Within HSE12s+SOC, a (100)-oriented surface of CdHgOSe (space group Pca21) (13.4 Å film) (remark: doubtful: this k-mesh is coarse for a metal) is found to have an ionization potential (IP) of 5.8 eV.
Within r2SCAN+D3(BJ)-ATM, a (100)-oriented surface of GaAl2BN4 (space group I-4) (4.2 Å film) is found to have an ionization potential (IP) of 5.5 eV.
Within HSE12s, a (100)-oriented surface of Pb4SnSe2Te3 (space group Imm2) (8.9 Å film) is found to have an ionization potential (IP) of 4.9 eV.
The (010) surface of Sb2Se3 (space group P21/m) (6.0 Å film) was studied in SOGGA, where its ionization potential (IP) equals 5.6 eV. In the lab, Sb2Se3 (orthorhombic, Pbnm setting, Pnma) shows an ionisation energy of 5.13 eV ((100) face, XPS valence band edge and secondary electron cut-off).
Within DFT-r2SCAN, a (001)-oriented surface of Cs2IrOCl5 (space group Cmcm) (4.3 Å film) is found to have an ionization potential (IP) of 6.4 eV.
Within DFT-HSE06, a (100)-oriented surface of potassium copper vanadium sulfide K2CuVS4 (space group Fddd) (4.0 Å film) is found to have an ionization potential (IP) of 4.7 eV.
Within DFT-PBEsol, a (010)-oriented surface of Pb4SnS3Se2 (space group Cm) (8.4 Å film) is found to have an ionization potential (IP) of 4.5 eV.
Within DFT-HSE06, a (001)-oriented surface of aragonite calcium carbonate (space group Pnma) (15.9 Å film) is found to have an ionization potential (IP) of 6.2 eV.
Within BEEF-vdW, a (11-20)-oriented surface of CaLaAsSe (space group R3m) (12.8 Å film) is found to have an ionization potential (IP) of 4.1 eV.
A two-dimensional (2D) nanosheet of CrGe2F6 (space group P-1) (1 layer) was studied in HISS, where its ionization potential (IP) equals 6.3 eV.
Within DFT-PBEsol, a (010)-oriented surface of lanthanum cobalt carbide LaCoC2 (space group Cc) (8.1 Å film) is found to have an ionization potential (IP) of 3.0 eV.
The (100) surface of RaAgPoF (space group P4/nmm) (9.4 Å film) was studied in DFT-PBEsol, where its ionization potential (IP) equals 3.5 eV.
A (10-10)-oriented surface of lead cadmium selenide PbCdSe2 (space group P63mc) (7.3 Å film) was studied in DFT-r2SCAN, where its ionization potential (IP) equals 5.5 eV.
A (100)-oriented surface of Hg3STe2 (space group Imm2) (8.9 Å film) was studied in DFT-r2SCAN, where its ionization potential (IP) equals 5.3 eV.
A (010)-oriented surface of yttrium scandium indium nitride Y3Sc2InN6 (space group Cmmm) (14.2 Å film) was studied in GAM, where its ionization potential (IP) equals 3.4 eV.
The (001) surface of Sc4CSn2 (space group I4/mmm) (7.4 Å film) was studied in DFT-PBEsol, where its ionization potential (IP) equals 3.9 eV.
A (100)-oriented surface of ordered Mg0.25Zn0.75O (space group I4/mmm) (8.5 Å film) was studied in DFT-HSE06, where its ionization potential (IP) equals 5.6 eV.
A (110)-oriented surface of Sr-Ca-Sn compound SrCaSn (space group F-43m) (8.2 Å film) was studied in DFT-PBEsol, where its ionization potential (IP) equals 3.3 eV.
Within optB88-vdW, a (100)-oriented surface of ordered Hg0.6Zn0.4Te (space group Imm2) (8.9 Å film) is found to have an ionization potential (IP) of 5.1 eV.
Within DFT-HSE06, a (100)-oriented surface of potassium aluminum titanium oxide KAlTi2O6 (space group C2/c) (8.4 Å film) is found to have an ionization potential (IP) of 5.6 eV.
A (110) film of ZrO2 (about 7 Å thick) was studied in HSE12s, where its ionization potential (IP) equals 7.0 eV.
Within N12, a (11-20)-oriented surface of CdAlSbS (space group R3m) (10.6 Å film) is found to have an ionization potential (IP) of 4.9 eV.
Substitutional P on the O site (3-fold site) in a sheet of palladium selenite (1 in 18) was studied in MS1 (remark: doubtful), where its ionization potential (IP) equals 5.0 eV.
Within DFT (LDA), the (010) surface of MgPb2S3 (space group Immm) (11.5 Å film) is found to have an ionization potential (IP) of 4.5 eV.
A (100)-oriented surface of Na2ZnPH (space group P21/m) (12.0 Å film) was studied in r2SCAN+D3(BJ)-ATM, where its ionization potential (IP) equals 2.2 eV.
Within DFT-HSE06, a (11-20)-oriented surface of cerium titanium oxide CeTi2O6 (space group P-31m) (5.1 Å film) is found to have an ionization potential (IP) of 7.9 eV.
A (100)-oriented surface of orthorhombic silver indium selenide (14.6 Å film) was studied in DFT-HSE06, where its ionization potential (IP) equals 6.1 eV.
Within HISS, a (110)-oriented surface of ordered Sr0.8Ca0.2O (space group I4/m) (5.6 Å film) is found to have an ionization potential (IP) of 4.5 eV.
Within mTASK, a (010)-oriented surface of imiterite Ag2HgS2 (15.7 Å film) is found to have an ionization potential (IP) of 5.3 eV.
A (11-20)-oriented surface of ordered Mg0.5Cd0.25Zn0.25Te (space group R3m) (9.0 Å film) was studied in DFT-HSE06, where its ionization potential (IP) equals 6.1 eV.
Within DFT-r2SCAN, a (100)-oriented film of yttrium indium gallium nitride YInGaN3 (about 11 Å thick (on the ordered crystal's own axes), with P for the outermost N) is found to have an ionization potential (IP) of 5.7 eV.
The (11-20) surface of HgZn2S3 (space group P3m1) (3.9 Å film) was studied in HISS, where its ionization potential (IP) equals 6.9 eV.